DFT results

Task: estimate the GGA-PBE result for SrRuO3 (Imma) ((001) plane strained biaxially by +3%).
Answer: theoretical E_gap 0.00 eV
When unstrained SrRuO3 (phase not stated) is measured, the band gap is 0 eV (metallic, no gap).

Task: estimate the GGA-PBE result for Sc4MnPb (F-43m).
Answer: theoretical k-mesh bandgap (can be wider than the actual bandgap, values under 0.1 eV given as 0) 0.00 eV

Task: estimate the HSE06@PBE result for PbHgTe2 (R3m) (+3.6% biaxial strain in the (0001) plane, other dimensions held).
Answer: theoretical E_gap 0.56 eV

Task: estimate the GGA-PBE result for RbKDy2S4 (C2/m).
Answer: mean atomic volume 27.1 A^3/atom

Task: estimate the GGA-PBE result for BaSr2Ru3O9 (Cmmm).
Answer: theoretical E_gap 0.00 eV

Task: estimate the r2SCAN+rVV10 result for Ti3Co3SiGe2 (P-62c) (remark: doubtful: it includes the strain energy of another functional's geometry).
Answer: ΔEf -0.63 eV atom⁻¹

Task: estimate the PBE0@PBE result for rock-salt NaF (Fm-3m).
Answer: theoretical E_gap 8.95 eV
Experiment gives it a band gap of 11.5 eV.

Task: estimate the PET-OMat-S (machine-learned potential) result for cubic double perovskite Ba2ZnWO6.
Answer: mean atomic volume 14.1 A^3/atom
In the lab, it shows a volume of 13.37 Å³/atom (diffraction).